First-principles data

Bi<sub>3</sub>Mg<sub>4</sub>K in P4/mmm
functional: DD-r2SCANH
computed maximum gap around the Fermi energy: 1.070 eV
computed electronic gap between occupied and empty levels: 1.070 eV

Sn4PtS9Se in Cm
functional: DD-RSH-CAM
computed maximum gap around the Fermi energy: 2.495 eV
computed electronic gap between occupied and empty levels: 2.495 eV

InBa<sub>2</sub>O<sub>3</sub>Br in P4/nmm, neutral point defect V<sub>O</sub> (next to 2 In), 28-atom cell
functional: DD-RSH-CAM
computed maximum gap around the Fermi energy: 2.507 eV
computed electronic gap between occupied and empty levels: 2.507 eV

LaCs<sub>3</sub>I<sub>6</sub> in P4<sub>2</sub>/m, point defect Br<sub>I</sub> (5-fold site), 1 in 24
functional: HISS
computed maximum gap around the Fermi energy: 4.695 eV
computed electronic gap between occupied and empty levels: 4.695 eV

LaCoN3 in P-1
functional: DD-r2SCANH
computed maximum gap around the Fermi energy: 1.176 eV
computed electronic gap between occupied and empty levels: 1.176 eV

PdEuKO<sub>3</sub> in C2/m, point defect Hf<sub>Eu</sub>, 1 in 6
functional: HSE06 hybrid DFT
computed maximum gap around the Fermi energy: 1.912 eV
computed electronic gap between occupied and empty levels: 0.175 eV
total spin moment m<sub>s</sub> of the cell: 31 μB
maximum site-projected spin moment: 6.207 μB

Ni2Mo3O8 in P63mc, Cr substituting for Ni (4-fold site), 1 in 4
functional: r2SCAN meta-GGA
remark: doubtful: the moment doesn't fit the electron count, so bands are partly filled on this k-mesh
computed maximum gap around the Fermi energy: 0.789 eV
computed electronic gap between occupied and empty levels: 0.000 eV
expt.: undoped Ni2Mo3O8 (polar hexagonal A2Mo3O8 (kamiokite type), P63mc): band gap 1.7 eV (single crystal, optical transmittance)

VMnP<sub>2</sub>O<sub>8</sub>F<sub>2</sub> in P-1, neutral point defect v<sub>F</sub>, 28-atom cell
functional: HSE06 hybrid DFT
remark: doubtful
computed maximum gap around the Fermi energy: 1.262 eV